Computed values

Nb4Se3S5 (space group P3m1) | rev-vdW-DF2 (remark: doubtful: it includes the strain energy of another functional's geometry) | heat of formation -1.05 eV/atom
L12 Co3Nb (space group Pm-3m), +1.6% uniaxial strain along [001] | HSEsol | calculated band-gap energy 0.00 eV
monoclinic NaHO | DD-PBE0 | calculated band-gap energy 7.53 eV
perovskite TaKO3 | HSE06 | CBM effective mass 0.40 m₀; vs observed: electron mass 0.5 m_e (density-of-states, degenerate n-type, Schottky barrier tunnelling)
KZrS2 (space group R-3m) | OFR2 | volume per atom 21.9 Å³/atom
As4N6O (space group Pnnm) | HSE06 | heat of formation 0.50 eV/atom
PbFeBa2F6 (space group P4/mmm) | PBEsol | density of states N(E) averaged over approximately E_F ± 0.2 eV 0.879 states/eV per atom | degree of spin polarisation around E_F -65.90 % | largest local magnetic moment (spin contribution) 3.091 μB
Mg2PbSe2Te (space group Immm) | GLLB-SC | reciprocal of the direction-averaged inverse hole effective mass 0.164 m₀
SnPbTi4 (space group P-6m2) | SevenNet-0 (machine-learned potential) | volume per atom 18.9 Å³/atom
PbK2Cl4 (space group C2/m), +0.8% biaxial strain in the (001) plane | PBEsol | volume per atom 30.8 Å³/atom
Ga3CuAs2Se2 (space group P-4m2) | r2SCAN | heat of formation -0.51 eV/atom
Co3CuInSb (space group P3m1) | AM05 | density of states N(E) averaged over approximately E_F ± 0.2 eV 0.790 states/eV per atom | degree of spin polarisation around E_F 17.72 % | largest local magnetic moment (spin contribution) 0.347 μB
C5FeSe5 (space group C2/c) | r2SCAN+rVV10 | reciprocal of the direction-averaged inverse hole effective mass 1.168 m₀
HgCsNO3Cl2 (space group P6_3/mmc), +0.5% biaxial strain in the (10-10) plane | HSE12s | calculated lowest direct band-gap energy E_dir 5.286 eV; vs observed: unstrained HgCsNO3Cl2 (P63/mmc): band gap 3.1 eV
Mg4SSe2Te (space group Fmm2) | N12 | calculated band-gap energy 2.55 eV
Ge6Se5Te (space group C2/m) | r2SCAN | unit cell dimension a 13.29 Å | b 4.036 Å | length of lattice vector c 11.54 Å | mass density 5.657 g/cc | mean nearest-neighbour (NN) spacing 2.663 Å | interaxial angle β in the conventional cell 114.7 °
AuCdP (space group P6_3/mmc) | PBEsol (remark: without LO-TO splitting) | top zone-centre optical mode 242 cm-1
Mg2Mn2S3Se (space group Cm), +3% uniaxial strain along [001], other dimensions held | HSE06 | mean nearest-neighbour (NN) spacing 2.481 Å | minimum distance from Mn to its nearest neighbors 2.467 Å | first-shell Mn bond distance (max.) 2.553 Å
Au6La2Si (space group P-3m1) | HISS | minimum optical phonon frequency ω_min at the Γ point (imaginary modes negative) 40.32 cm-1
TiKCs2F6 (space group Fm-3m), -1.5% biaxial strain in the (111) plane | PBEsol | magnetic moment 0.10 Bohr magnetons per atom
C12H4F4Cl2Se2 (space group P-1) | r2SCAN+D3(BJ) (remark: doubtful) | reciprocal of the direction-averaged inverse hole effective mass 1.025 m₀
MnB2SiO6 (space group R-3) | PET-OMat-S (machine-learned potential) (remark: without LO-TO splitting) | top zone-centre optical mode 1222 cm-1
Ti4Ge3O (space group Cmmm) | PBEsol+U | volume per atom 15.5 Å³/atom
Zn3HgSe3Te (space group P3m1) | PBEsol | shear modulus (VRH average) 20.55 GPa | E_VRH 54.84 GPa | elastic constant C11 80.69 GPa | elastic constant C12 41.58 GPa | elastic constant C13 36.15 GPa | elastic constant C33 110.0 GPa